GaAlP2 in P-4m2, No. 115 | r2SCAN+D3(BJ) | ΘD (elastic) 493.8 K
InGaSe2, sheet, in-plane uniaxial ε = -0.8%, ⊥ shortest lattice translation | PBE (remark: doubtful) | valence band maximum below the vacuum level 5.85 eV
CuGaF2Cl2 in P4mm, No. 99, keeping the CuInF2Cl2 lattice | PBE+D3(BJ) | calculated E_gap 0.00 eV
Sn2Si2CGe3 in Amm2, +1.5% uniaxial strain along [010], other dimensions held | GFN1-xTB (tight binding) | strain-induced change in total energy 1.625 meV per atom | uniaxial stress σ (positive in tension) 1.788 GPa
MgGa3 in Pm-3m, No. 221 | MACE-MPA-0 (machine-learned potential) | bulk modulus B 47 GPa
InTaO4 (indium orthotantalate) in Cmmm, No. 65, (100) in-plane biaxial strain of -2% | PBE | calculated E_gap 2.39 eV
WMo2Al in Ama2, -1.2% uniaxial strain along [001] | r2SCAN | mean atomic volume 15.2 A^3/atom
Sc3InN4 in Fmmm, No. 69 | MACE-MPA-0 (machine-learned potential) | mean atomic volume 11.8 A^3/atom
SnSiO4 in Imm2 | PBE (remark: doubtful) | ΔHf -2.02 eV per atom
α-anhydrous magnesium sulfate, (001) in-plane biaxial strain of -0.5% | r2SCAN | lattice parameter along the a axis 5.146 Å | b 7.836 Å | c-axis length 6.450 Å | volumetric mass density 3.074 g/cm³ | average nearest-neighbor distance ⟨dNN⟩ 1.556 Å | shortest Mg–neighbor distance in the first coordination shell 1.999 Å [experiment: MgSO4 (Cmcm): a = 5.175, b = 7.876, c = 6.495 Å (300 K, neutron powder diffraction, on the paper's own axes); unstrained MgSO4 (Cmcm): density = 2.93 g/cm³]
WMoO6 in P21/m, No. 11, (001) in-plane biaxial strain of +1.5% | rev-vdW-DF2 | directionally averaged hole effective mass (harmonic mean) 1.786 m_0 | strain-induced change in total energy 4.880 meV per atom | half-trace of the in-plane stress tensor (compression negative) 4.099 GPa
SnC11 in P-6m2, No. 187 | PET-OMat-S (machine-learned potential) (remark: doubtful: it includes the strain energy of another functional's geometry) | ΔHf 1.84 eV per atom
cubic BaZrO3 in Pm-3m, -1% uniaxial strain along [111] | PBE | mean atomic volume 15.1 A^3/atom [experiment: unstrained BaZrO3 (Pm-3m): volume = 14.73 Å³/atom (diffraction)]
Co3NiSi4 in R3, No. 146 | r2SCAN | DOS within ~0.2 eV of EF 0.388 states/eV per atom
YPdZnAl in F-43m, No. 216, keeping the ScPdZnAl lattice | LDA+SOC | DOS within ~0.2 eV of EF 0.381 states/eV per atom | mean Fermi velocity ⟨vF⟩ 5.814 10⁵ m/s
CsNaGeAs2 in Ima2, No. 46 | PET-OMat-S (machine-learned potential) | ΔHf -0.33 eV per atom